DFT results

DFT (PBEsol) gives triclinic RbCdIrBr5Cl (No. 1) an enthalpy of formation of -0.97 eV atom⁻¹.

BEEF-vdW gives rhombohedral ordered GaP0.5Sb0.5 (No. 160) (-2.4% [0001] uniaxial strain) a N(E) within ~0.2 eV of EF of 0.052 states/eV per atom, an elastic strain energy of 5.290 meV per atom and a σ (uniaxial, tension positive) of -2.680 GPa.

optB88-vdW gives tetragonal Mo2CuRh (No. 123) (in the unit cell of Mo2IrRh) a N(E) within ~0.2 eV of EF of 1.059 states/eV per atom and a Fermi-surface average of vF of 3.427 10⁵ m/s.

PET-OMAD-S (machine-learned potential) gives rhombohedral KIrSe2 (No. 166) (remark: without LO-TO splitting) a highest-frequency Γ mode without LO–TO splitting of 218 1/cm.

DFT (PBEsol) gives MgIr2Ga (P4/mmm) a N(E) within ~0.2 eV of EF of 0.297 states/eV per atom and a Fermi-surface average of vF of 8.222 10⁵ m/s.

DFT (PBEsol) gives wurtzite CdSe (No. 186) (biaxial ε∥ = -1%, (10-10) plane) an elastic strain energy of 1.388 meV per atom and an average in-plane normal stress (+ tensile, − compressive) of -0.682 GPa.

r2SCAN+rVV10 predicts that tetragonal Ta2MnFeRu4 (No. 139) has a calculated E_gap of 0.00 eV.

r2SCAN meta-GGA predicts that rhombohedral La2Rh3Ni (No. 166) has a N(E) within ~0.2 eV of EF of 0.539 states/eV per atom, a direction-averaged Drude plasma frequency of 3.346 eV, an in-plane Drude plasma frequency of 3.418 eV, an ωp ∥ c of 3.197 eV, an orientation-averaged ρλ product of 18.01 10⁻¹⁶ Ω m² and a (ρλ)_ab of 17.55 10⁻¹⁶ Ω m².

PET-OMat-S (machine-learned potential) gives orthorhombic V2Ni (No. 69) (biaxial ε∥ = +1%, (010) plane) an average volume per atom of 12.5 Å³ per atom.

DFT-LDA gives triclinic Rb2LuGaBr5Cl (No. 1) (remark: doubtful: it includes the strain energy of another functional's geometry) an enthalpy of formation of -1.83 eV atom⁻¹.

r2SCAN meta-GGA gives monoclinic MgSiN2 (No. 8) a lowest zone-centre optic mode frequency (negative when imaginary) of 178.6 1/cm, an orientationally averaged electronic relative permittivity εr,∞ of 4.240 and a long-wavelength refractive index n∞ averaged over polarisation directions of 2.059.

PET-OMat-S (machine-learned potential) gives double perovskite Ba2MgWO6 (No. 225) a direction-averaged lattice contribution to the thermal conductivity at 300 K of 6.220 W/(m·K) and an average lattice thermal conductivity of the isotopically pure crystal at 300 K of 6.271 W/(m·K).

HSE12s predicts that trigonal CsNaMoCl6 (No. 149) has a net spin moment of 0.22 μB/atom.

PET-OMat-S (machine-learned potential) predicts that cubic HfMnCoGe (No. 216) has an enthalpy of formation of -0.33 eV atom⁻¹.

In the lab, K3LuV2O8 (P-3m1) shows a volume of 16.07 Å³/atom (293 K, diffraction). SevenNet-0 (machine-learned potential) predicts that K3LuV2O8 (P-3m1) has an average volume per atom of 16.7 Å³ per atom.

PBEsol+D3(BJ) predicts that trigonal Na6OS2 (No. 164) has a direction-averaged hole mass mh (harmonic mean) of 0.771 mₑ.

r2SCAN+D4 gives monoclinic K2Cd2STe2 (No. 12) a direction-averaged hole mass mh (harmonic mean) of 0.539 mₑ.

r2SCAN meta-GGA gives orthorhombic CaY2O4 (No. 63) an average volume per atom of 14.1 Å³ per atom.

OFR2 predicts that tetragonal TiZnBi (No. 139) (strained +5.4% in shear between [110] and [001]) has a N(E) within ~0.2 eV of EF of 0.617 states/eV per atom.

DFT (PBEsol) gives monoclinic Y2ScAlO6 (No. 12) a bulk modulus B of 181 GPa.

DFT (PBEsol) predicts that Ti2VSi3 (Amm2) (at 12 GPa) has a lowest zone-centre optic mode frequency (negative when imaginary) of 167.4 1/cm.

rSCAN gives orthorhombic ordered In0.75Al0.25P0.5Sb0.5 (No. 25) an enthalpy of formation of -0.29 eV atom⁻¹.

DFT-LDA predicts that rhombohedral Ca2BiBr (No. 166) has an average volume per atom of 30.5 Å³ per atom.

HSE06 hybrid DFT predicts that orthorhombic Ti2TaMo3 (No. 65) (+2% [100] uniaxial strain) (remark: without LO-TO splitting) has a highest-frequency Γ mode without LO–TO splitting of 267 1/cm.